| Formula | Method | Bulk elastic modulus [GPa] | experiment |
|---|---|---|---|
| alpha-molybdenum diboride | r2SCAN | 313 | bulk modulus 317 GPa (powder, synchrotron XRD in a diamond anvil cell to 32.1 GPa) |